Calculated properties

compound, space group, case, method, volume [Å³/atom], measured
ordered In0.5Ga0.5S0.5Se0.5, "P-6m2, #187", -, SevenNet-l3i5+D3(BJ) (machine-learned potential), 26, -
B2 NiAl, "Pm-3m, #221", +2.4% strain applied along the [001] axis, MACE-MPA-0 (machine-learned potential), 12, unstrained NiAl (Pm-3m): volume 11.96 Å³/atom (diffraction)
WMoSe4, P-3m1, +1.5% biaxial strain in the (0001) plane, rev-vdW-DF2, 21, -
ordered Ba0.5Sr0.5Au5, "P6/mmm, #191", +0.8% strain applied along the [0001] axis, DFT (PBEsol), 21, -
Ni2PAsS2, "P21, #4", (001) plane strained biaxially by +2%, DFT (PBE), 15, -
NaH2AlCO5, "Imma, #74", +1% strain applied along the [001] axis, DFT (PBEsol), 10, unstrained NaH2AlCO5 (Imma): volume 9.84 Å³/atom (diffraction)
ordered Zr0.5Ti0.5Si, "Pmn21, #31", +1.5% strain applied along the [100] axis, DFT (PBE), 16, -
antiperovskite Fe3RhN, "Pm-3m, #221", (001) plane strained biaxially by -0.5%, MACE-MPA-0 (machine-learned potential), 11, -
tetragonal PbTiO3, "P4mm, #99", (100) plane strained biaxially by +1.2%, PET-OMat-S (machine-learned potential), 14, unstrained PbTiO3 (P4mm): volume 12.63 Å³/atom (diffraction)
W3TaGe2Si6, "C2/m, #12", -, SevenNet-l3i5 (machine-learned potential), 14, -
Mo2CoNiSi2, "R-3m, #166", -, DFT (PBEsol), 14, -
ordered Sn0.25Ge0.25Si0.5O2, "C2, #5", -, rigid-ion Morse (force field), 20, -